Calculated properties

With r²SCAN, we obtain for CuAl2O4 (Fd-3m) a volume per atom of 9.4 Å3/atom. In experiments on it, the volume is 9.40 Å³/atom (diffraction). Calculations on Ta₂Se₃ (No. 11) with r²SCAN yield a volume per atom of 20.4 Å3/atom. With r²SCAN, we obtain for MgCd₂Zn₃O₆ (No. 157) a volume per atom of 13.2 Å3/atom. Calculations on Mg2Pd10Al3Ga (Amm2) with PBEsol yield a volume per atom of 14.5 Å3/atom. With r²SCAN, we obtain for Zn5S2SeTe2 (I-4m2) a volume per atom of 23.6 Å3/atom. With optB88-vdW, we obtain for copper indium selenide (CuInSe₂) (No. 5) a volume per atom of 24.5 Å3/atom. As measured, CuInSe2 (I-42d) has a volume of 24.29 Å³/atom (diffraction). With PBEsol, we obtain for La₄AuAg₂Ga (No. 166) a volume per atom of 26.0 Å3/atom. With HSE06, we obtain for Rb₃AuSn₄ (No. 59) a volume per atom of 40.4 Å3/atom. Calculations on FePt₂Mn (No. 65) with PBEsol yield a volume per atom of 13.6 Å3/atom. With MACE-MPA-0+D3(BJ) (machine-learned potential), we obtain for Cs₄KCuO₂Te (No. 123) a volume per atom of 35.4 Å3/atom. With MACE-MPA-0 (machine-learned potential), we obtain for antiperovskite Sr3SnO (Pm-3m) a volume per atom of 27.5 Å3/atom. With PBEsol, we obtain for Y₄Al₃GaO₁₂ (No. 2) a volume per atom of 10.3 Å3/atom. With r²SCAN+rVV10, we obtain for Mo3Se4Te2 (Cm) a volume per atom of 22.3 Å3/atom. Calculations on Ti₅ZnGa₂ (No. 139) with r²SCAN yield a volume per atom of 15.8 Å3/atom. Calculations on MgZn2NiO4 (Cmmm) with PBEsol yield a volume per atom of 9.4 Å3/atom. With PET-OMAD-S+D3(BJ) (machine-learned potential), we obtain for Hg2SiS4 (I-42m) a volume per atom of 22.8 Å3/atom. Calculations on Bi4Se3O4 (Amm2) with PBEsol yield a volume per atom of 19.4 Å3/atom. Calculations on MgSnO₂ (No. 25) with LDA yield a volume per atom of 16.2 Å3/atom. With PBEsol, we obtain for RbCuO₂ (No. 63) a volume per atom of 19.2 Å3/atom. Experiment gives RbCuO2 (Cmcm) a volume of 19.50 Å³/atom (diffraction). Calculations on Ir₄P₅N₃ (No. 1) with HSE06 yield a volume per atom of 12.7 Å3/atom. With MACE-MPA-0 (machine-learned potential), we obtain for ScAgTe₂O₈ (No. 65) a volume per atom of 13.3 Å3/atom. Calculations on ScCl₂Br (No. 12) with rev-vdW-DF2 yield a volume per atom of 27.1 Å3/atom. With r²SCAN+rVV10, we obtain for ZrWO4 (I41/amd) a volume per atom of 10.3 Å3/atom. Calculations on BaRuRhP2 (I-4m2) with r²SCAN yield a volume per atom of 19.9 Å3/atom.